Comparing methods with experiment: volume

### SrMgF4 (P21)
| source | value | notes |
|---|---|---|
| experiment | 13.31 Å³/atom | 298 K, diffraction |
| experiment | 13.20 Å³/atom | 150 K, diffraction |
| PBEsol | 13.2 Å³/atom | calculated |
| r2SCAN | 13.21 Å³/atom | calculated |
| PBE0 | 13.41 Å³/atom | calculated |

### KTeOF3 (P21)
| source | value | notes |
|---|---|---|
| experiment | 20.70 Å³/atom | diffraction |
| r2SCAN | 19.19 Å³/atom | calculated |

### Pr(HCO2)3 (R3m)
| source | value | notes |
|---|---|---|
| experiment | 10.25 Å³/atom | 296 K, diffraction |
| r2SCAN | 10.36 Å³/atom | calculated |

### BF3 (P-1)
| source | value | notes |
|---|---|---|
| experiment | 14.54 Å³/atom | diffraction |
| HSE06+D3 | 14.8 Å³/atom | calculated |

### C6H12N4O6 (P21/c)
| source | value | notes |
|---|---|---|
| experiment | 9.80 Å³/atom | 200 K, diffraction |
| r2SCAN+rVV10 | 9.13 Å³/atom | calculated |

### Hg2Zn2O2(SO4)2·H2O (Pbcm)
| source | value | notes |
|---|---|---|
| experiment | 11.77 Å³/atom | diffraction |
| r2SCAN | 11.78 Å³/atom | calculated |

### Eu2Ti2O7 (Fd-3m)
| source | value | notes |
|---|---|---|
| experiment | 12.08 Å³/atom | 293 K, diffraction |
| r2SCAN | 12.06 Å³/atom | calculated |

### orthorhombic Ni3Sb
| source | value | notes |
|---|---|---|
| experiment | 13.02 Å³/atom | diffraction |
| PBEsol | 12.4 Å³/atom | calculated |
| r2SCAN | 12.53 Å³/atom | calculated |
| PBE | 12.98 Å³/atom | calculated |